Computed values

| crystal | symmetry | experimental value | method | mean atomic volume [Å³/atom] |
|---|---|---|---|---|
| Hf4Ti2Ga3C3 | C2/c | - | r2SCAN | 15.3 |
| MnNi3Al2 | P-3m1 | - | r2SCAN | 11.9 |
| Pb5CdTe6 | C2/m | - | r2SCAN+rVV10 | 33.0 |
| telluronevskite (Bi3TeSe2) | - | - | r2SCAN+rVV10 | 31.6 |
| BaCu2F8 | I-4 | - | r2SCAN | 14.4 |
| C7H7BN2O | P21/c | - | r2SCAN+rVV10 | 9.0 |
| Sc8NSe3S3 | R-3m | - | r2SCAN | 19.2 |
| Rb6ScS4 | P63mc | - | r2SCAN+rVV10 | 34.7 |
| Ca4NiAg | C2/c | - | r2SCAN | 29.3 |
| La2Cu7Zn2Al | P2/m | - | r2SCAN | 16.3 |
| Rb2Y2ZrSe6 | C2/m | - | r2SCAN+rVV10 | 31.2 |
| SrNiGe | Pnma | volume = 22.71 Å³/atom (293 K, diffraction) | r2SCAN | 22.5 |
| NpV2O6 | C2/m | - | r2SCAN+U | 11.7 |
| NH4V3O8 | P21/m | - | r2SCAN+rVV10 | 10.1 |
| PdVS2 | R-3m | - | r2SCAN | 16.4 |
| Ni2Pd9Bi | P4/mmm | - | r2SCAN | 15.2 |